Computed values

Task: estimate the SevenNet-l3i5 (machine-learned potential) result for Y3InIr4O14 [R-3m, no. 166].
Answer: volume 12.2 Å³/atom

Q: What does r2SCAN+D4 give for InAlTe3 [P2_1/c, no. 14]?
A: The volume is 34.2 Å³/atom.

Task: estimate the SevenNet-0 (machine-learned potential) result for Fe5B2 [Cmmm, no. 65].
Answer: volume 9.8 Å³/atom

Task: estimate the DFT (r2SCAN) result for Ba2MgAs2 [Cmc21].
Answer: volume 32.8 Å³/atom

Q: What does DFT-PBEsol give for SrAgAuSiTe3Se [P1]?
A: The volume is 28.5 Å³/atom.

Q: What does rVV10 give for VPtS2Se2 [C2/m, no. 12]?
A: The volume is 20.1 Å³/atom.

Task: estimate the DFT-PBEsol result for NaGeP [P63mc].
Answer: volume 21.4 Å³/atom

In the lab, CuScO2 (R-3m) shows a volume of 12.75 Å³/atom (diffraction).
Task: estimate the DFT-PBEsol result for delafossite CuScO2 [R-3m, no. 166].
Answer: volume 12.5 Å³/atom